Crystal & Symmetry & System & Method & Remark & Result & experiment \\
\hline
Ga2B2AsP3 & Pm & on the lattice of Al2B2AsP3 & SevenNet-l3i5 (machine-learned potential) & - & lowest Γ-point phonon frequency excluding acoustic modes (imaginary reported as negative) 84.62 1/cm & - \\
CsAgCaH4 & I4mm & - & PET-OMAD-S+D3(BJ) (machine-learned potential) & doubtful: it relaxed to a cell whose proportions differ from the given one's by over 8% & lowest Γ-point phonon frequency excluding acoustic modes (imaginary reported as negative) -631.3 1/cm & - \\
Hg2AsI2 & P-1 & - & r2SCAN+D3(BJ) & - & lowest Γ-point phonon frequency excluding acoustic modes (imaginary reported as negative) 26.63 1/cm & - \\
monoclinic Ge2BiSbTe5 & Cm & - & PET-MAD-S 1.6 (machine-learned potential) & - & lowest Γ-point phonon frequency excluding acoustic modes (imaginary reported as negative) -77.96 1/cm & - \\
tetragonal Ni2PdIn & P4/mmm & on the lattice of Ni2AuIn & SevenNet-l3i5 (machine-learned potential) & - & lowest Γ-point phonon frequency excluding acoustic modes (imaginary reported as negative) 82.78 1/cm & - \\
tetragonal In4AlPSb4 & I-4m2 & - & PET-OMAD-S (machine-learned potential) & - & lowest Γ-point phonon frequency excluding acoustic modes (imaginary reported as negative) 36.43 1/cm; isotropic average of the lattice thermal conductivity tensor at 300 K 8.250 W/mK; in-plane (⊥ c) lattice thermal conductivity at 300 K 9.505 W/mK; direction-averaged lattice contribution to the thermal conductivity at 300 K with every element isotopically pure 8.285 W/mK & - \\
orthorhombic Cd2SnO4 & - & +2.4% shear strain between [001] and [010] & DFT (PBEsol) & - & lowest Γ-point phonon frequency excluding acoustic modes (imaginary reported as negative) 73.60 1/cm & - \\
trigonal W2Al & P-3m1 & - & HSE06 hybrid DFT & - & lowest Γ-point phonon frequency excluding acoustic modes (imaginary reported as negative) 165.1 1/cm & - \\
RbLiWO4 & I-4 & - & DFT (PBEsol) & - & lowest Γ-point phonon frequency excluding acoustic modes (imaginary reported as negative) 65.30 1/cm; average high-frequency dielectric constant 2.563; long-wavelength refractive index n∞ averaged over polarisation directions 1.601; linear birefringence (e-ray index minus o-ray index) 0.005 & - \\
orthorhombic Li2Al & Cmcm & on the lattice of Li2Ga & HSE06 hybrid DFT & - & lowest Γ-point phonon frequency excluding acoustic modes (imaginary reported as negative) 128.0 1/cm & - \\
TiAs2O6H2 & P-3 & on the lattice of TiAs2O6F2 & rVV10 & - & lowest Γ-point phonon frequency excluding acoustic modes (imaginary reported as negative) 92.55 1/cm & - \\
monoclinic HfSn3S6Se2 & C2/m & - & DFT (PBEsol) & - & lowest Γ-point phonon frequency excluding acoustic modes (imaginary reported as negative) 24.62 1/cm; isotropic average of the lattice thermal conductivity tensor at 300 K 1.425 W/mK; direction-averaged lattice contribution to the thermal conductivity at 300 K with every element isotopically pure 1.433 W/mK & - \\
tetragonal CsNaMg2P2 & P4mm & - & PET-MAD-S 1.6+D3(BJ) (machine-learned potential) & - & lowest Γ-point phonon frequency excluding acoustic modes (imaginary reported as negative) 73.77 1/cm & - \\
tetragonal PtPd2NiGe2 & P-4m2 & - & SevenNet-l3i5 (machine-learned potential) & - & lowest Γ-point phonon frequency excluding acoustic modes (imaginary reported as negative) 61.42 1/cm & - \\
tetragonal HfRh2Ni & P4/mmm & - & GAM & - & lowest Γ-point phonon frequency excluding acoustic modes (imaginary reported as negative) 141.1 1/cm & - \\
orthorhombic Sb4Se3 & Pnma & - & rVV10 & - & lowest Γ-point phonon frequency excluding acoustic modes (imaginary reported as negative) 18.66 1/cm & - \\
tetragonal CoNi8 & I4/mmm & - & r2SCAN meta-GGA & - & lowest Γ-point phonon frequency excluding acoustic modes (imaginary reported as negative) 188.1 1/cm & - \\
rhombohedral AlInS2 & R-3m & - & r2SCAN meta-GGA & - & lowest Γ-point phonon frequency excluding acoustic modes (imaginary reported as negative) -45.04 1/cm & - \\
Zr6NiGa2 & P-62m & at 6 GPa & r2SCAN meta-GGA & - & lowest Γ-point phonon frequency excluding acoustic modes (imaginary reported as negative) 111.0 1/cm & - \\
Ruddlesden-Popper Sr2TiO4 & I4/mmm & +3% shear strain between [100] and [001] & DFT (PBEsol) & - & lowest Γ-point phonon frequency excluding acoustic modes (imaginary reported as negative) 112.4 1/cm; average high-frequency dielectric constant 5.031; long-wavelength refractive index n∞ averaged over polarisation directions 2.243 & unstrained Sr2TiO4 (I4/mmm): electronic permittivity 4.5 (powder, infrared reflectivity fit) \\
SrSnF6 & P312 & +1.8% shear strain between [11-20] and [1-100] & DFT (PBEsol) & - & lowest Γ-point phonon frequency excluding acoustic modes (imaginary reported as negative) 59.14 1/cm; average high-frequency dielectric constant 2.063; long-wavelength refractive index n∞ averaged over polarisation directions 1.436 & - \\
tetragonal CaZr2Pd2 & I4/mmm & - & PET-OMAD-S (machine-learned potential) & - & lowest Γ-point phonon frequency excluding acoustic modes (imaginary reported as negative) 103.7 1/cm & - \\
tetragonal TiMoGe & P4/nmm & - & DFT (PBEsol) & - & lowest Γ-point phonon frequency excluding acoustic modes (imaginary reported as negative) 64.73 1/cm & - \\
tetragonal NbZrGe2As2 & P4mm & on the lattice of HfZrGe2As2 & MACE-MPA-0 (machine-learned potential) & - & lowest Γ-point phonon frequency excluding acoustic modes (imaginary reported as negative) 98.42 1/cm & - \\
monoclinic SnZrS3Se & Cm & - & rVV10 & - & lowest Γ-point phonon frequency excluding acoustic modes (imaginary reported as negative) 38.79 1/cm & - \\
tetragonal SrZrPd2 & P4/mmm & -0.5% biaxial strain in the (001) plane & PET-OMAD-S (machine-learned potential) & - & lowest Γ-point phonon frequency excluding acoustic modes (imaginary reported as negative) 68.13 1/cm & - \\
tetragonal Ca2AuPd & P4/mmm & - & DFT (PBEsol) & - & lowest Γ-point phonon frequency excluding acoustic modes (imaginary reported as negative) 27.68 1/cm; 300 K lattice-scattering resistivity in the basal plane 11.30 micro-ohm cm; phonon-limited electrical resistivity ρc at 300 K 10.04 micro-ohm cm; electron-phonon coupling constant λ 0.270; electronic mean free path ℓ at 300 K 13.56 nm & - \\
rhombohedral Ba2LaRuO6 & R-3 & +1% uniaxial strain along [11-20] & HSE06 hybrid DFT & not the ground state & lowest Γ-point phonon frequency excluding acoustic modes (imaginary reported as negative) 32.17 1/cm & - \\
Ag5Sn & R32 & +1.2% biaxial strain in the (10-10) plane & DFT (PBEsol) & - & lowest Γ-point phonon frequency excluding acoustic modes (imaginary reported as negative) 62.29 1/cm & - \\
cubic Mg6HfO8 & Fm-3m & - & r2SCAN meta-GGA & - & lowest Γ-point phonon frequency excluding acoustic modes (imaginary reported as negative) 154.2 1/cm; isotropic average of the lattice thermal conductivity tensor at 300 K 8.852 W/mK; direction-averaged lattice contribution to the thermal conductivity at 300 K with every element isotopically pure 8.953 W/mK & - \\
monoclinic HfTiTe4 & P2/m & at 4.5 GPa & rVV10 & - & lowest Γ-point phonon frequency excluding acoustic modes (imaginary reported as negative) 78.03 1/cm & - \\
tetragonal MoCr7 & I4/mmm & +2% biaxial strain in the (001) plane & DFT (PBEsol) & - & lowest Γ-point phonon frequency excluding acoustic modes (imaginary reported as negative) 160.8 1/cm & - \\